Calculated properties

trigonal Ga2AlN3 in P31m by r²SCAN -> heat of formation -1.0 eV per atom
monoclinic Mn5Mo in C2/m by r2SCAN+rVV10 (remark: doubtful) -> magnetic moment 2.6 μB per atom
monoclinic CeZrPd2Sb2 in C2/m, uniaxial [11-20] strain of +3% by PBEsol+SOC -> highest spin magnetic moment among all atomic sites 0.609 Bohr magnetons, magnitude of the largest atomic orbital magnetic moment 0.574 Bohr magnetons
hexagonal Pt3B in P6322 by GGA-PBEsol -> softest optical mode frequency at q = 0 (negative if unstable) 46.17 cm^-1
tetragonal CdHg3Te4 in P-4m2 by PBEsol+D3(BJ) -> softest optical mode frequency at q = 0 (negative if unstable) 14.71 cm^-1
rhombohedral P in R-3m by r2SCAN+D3(BJ) (remark: without LO-TO splitting) -> top zone-centre optical mode 617 cm^-1; vs expt.: P (orthorhombic A17 black phosphorus, Cmce): highest zone-centre phonon 467 cm⁻¹ (Raman)
monoclinic In2AlGaAs2Sb2 in Pm by SG4 -> heat of formation -0.1 eV per atom
wurtzite ZnO in P63mc, +3% shear deformation between [1-100] and [11-20] by HSE -> calculated band gap Eg 2.5 eV; vs expt.: unstrained ZnO (hexagonal, P63mc): band gap 3.3 eV